Computed values

When Ca2Ge (space group Pnma) is calculated with r2SCAN meta-GGA, the volume is 27.9 Å3/atom. Measurements on Ca2Ge (P63mc) find a volume of 31.39 Å³/atom (diffraction). We ran DFT (PBE) on RbCuMnN2 (space group P-4m2) (at 4.5 GPa) and found that its lattice constant a is 3.549 angstrom, its unit-cell edge length c is 6.215 angstrom, its density is 4.919 g/cc, its average nearest-neighbour interatomic distance is 2.153 angstrom, its shortest bond length from Mn to its first coordination sphere is 1.978 angstrom and its longest Mn bond length in the first coordination shell is 1.978 angstrom. We ran MACE-MPA-0 (machine-learned potential) on In3Al3N4P2 (space group P3m1) (at 6 GPa) and found that its volume is 15.2 Å3/atom. When FeCo2Ga (space group Cmmm) (under biaxial strain of +1% in the (001) plane) is calculated with DFT (PBEsol), the longest Fe bond length in the first coordination shell is 2.460 angstrom and the lattice strain Δd/d_0 of the (001) planes is -1.306 %. We ran MACE-MPA-0 (machine-learned potential) on ZrVMn (space group Imma) and found that its Hill shear modulus is 47.46 GPa and its E_VRH is 130.4 GPa. We ran MACE-MPA-0 (machine-learned potential) on SrPbTi2O6 (space group Pmm2) (remark: without LO-TO splitting) and found that its highest Γ-point phonon frequency is 744 cm^-1. When bcc Fe (ε_[110] = +2.25%, uniaxial) is calculated with DFT (PBEsol), the density is 8.339 g/cc, the average nearest-neighbour interatomic distance is 2.416 angstrom, the shortest bond length from Fe to its first coordination sphere is 2.416 angstrom, the longest Fe bond length in the first coordination shell is 2.455 angstrom and the mean strain normal to the load axis is -0.599 %. Experimentally, unstrained Fe (α, bcc, Im-3m) has a density of 7.87 g/cm³ (298 K). When BaNbIr6Si4 (space group P6/mmm) is calculated with MACE-MPA-0 (machine-learned potential) (remark: without LO-TO splitting), the highest Γ-point phonon frequency is 429 cm^-1. We ran SevenNet-0 (machine-learned potential) on ordered Mg0.5Zn0.5GeO3 (space group R3) (under biaxial strain of +1.5% in the (0001) plane) and found that its volume is 10.4 Å3/atom. We ran DFT (PBEsol) on CaMnSbBr (space group Pmm2) (remark: not the ground state) and found that its average v_F is 2.145 10⁵ m/s and its maximum spin magnetic moment on a single atom is 4.276 μB. When alpha-WP2 (ε_[010] = -1.5%, uniaxial) is calculated with DFT (PBEsol), the volume is 14.3 Å3/atom. Measurements on unstrained WP2 (C2/m) find a volume of 14.60 Å³/atom (diffraction). When ordered Sc0.75In0.25N (space group Pm-3m) is calculated with LAK, the Hill shear modulus is 141.2 GPa, the E_VRH is 343.6 GPa, the C11 is 362.7 GPa, the C12 is 122.1 GPa and the C44 is 157.1 GPa. We ran PBE+D3(BJ) on ZrTe2 (space group P-3m1) (+1.5% biaxial strain in the (0001) plane) and found that its lattice constant a is 3.934 angstrom, its unit-cell edge length c is 6.493 angstrom, its density is 6.612 g/cc, its average nearest-neighbour interatomic distance is 2.896 angstrom, its shortest bond length from Te to its first coordination sphere is 2.896 angstrom and its longest Te bond length in the first coordination shell is 2.896 angstrom. As measured, unstrained ZrTe2 (CdI2 type, P-3m1) has a = 3.95 Å. As measured, unstrained ZrTe2 (P-3m1) has a density of 6.38 g/cm³. We ran SevenNet-0 (machine-learned potential) on VWGe2Si2 (space group P4/mmm) (+2% biaxial strain in the (001) plane) and found that its strain energy is 8.548 meV atom⁻¹ and its ⟨σ_∥⟩ (tension positive) is 4.723 GPa. We ran DFT (PBE) on B1 HfN (ε_[001] = -3%, uniaxial) (remark: doubtful) and found that its strain energy is 20.11 meV atom⁻¹. We ran DFT (PBEsol) on TaNbCN (space group R3m) (+2% biaxial strain in the (0001) plane, other dimensions held) and found that its calculated electronic band gap is 0.00 eV. When WN (space group Fm-3m) is calculated with DFT-LDA, the density is 16.70 g/cc, the average nearest-neighbour interatomic distance is 2.143 angstrom, the lattice constant a is 4.285 angstrom and the shortest W nearest-neighbor distance is 2.143 angstrom. Experimentally, WN (Fm-3m) has a = 4.12 Å (cubic, powder X-ray diffraction). Experimentally, WN (phase not stated) has a density of 15940 kg/m³. We ran PET-MAD-S 1.6 (machine-learned potential) on LaPd3Se4 (space group Pm-3n) (under biaxial strain of -0.75% in the (110) plane) and found that its volume is 21.9 Å3/atom. We ran PW91 on Ag2AuSn (space group Pmm2) and found that its volume is 19.6 Å3/atom. We ran DFT (PBE) on LiCaCu4 (space group Cmmm) and found that its electronic density of states near the Fermi level (within about 0.2 eV) is 0.396 states/eV per atom. We ran PET-OMat-S (machine-learned potential) on Pb2HfSnO6 (space group Pmm2) (-2% biaxial strain in the (010) plane) and found that its volume is 14.1 Å3/atom. When GaZnInO4 (space group R3m) is calculated with DFT (PBEsol) (remark: doubtful), the hole effective mass m_h* harmonically averaged over directions is 1.048 m₀. When Pd3PtGe2Ga2 (space group Pm) is calculated with SevenNet-l3i5 (machine-learned potential), the Hill shear modulus is 22.65 GPa and the E_VRH is 63.68 GPa. When KSnS2 (space group R-3m) (ε_[0001] = +3%, uniaxial) is calculated with DFT (PBEsol), the lattice constant a is 3.903 angstrom, the unit-cell edge length c is 22.79 angstrom, the density is 3.678 g/cc, the average nearest-neighbour interatomic distance is 2.843 angstrom, the shortest bond length from K to its first coordination sphere is 3.194 angstrom and the longest K bond length in the first coordination shell is 3.194 angstrom. Measurements on unstrained KSnS2 (R-3m) find a = 3.67, c = 25.61 Å (diffraction).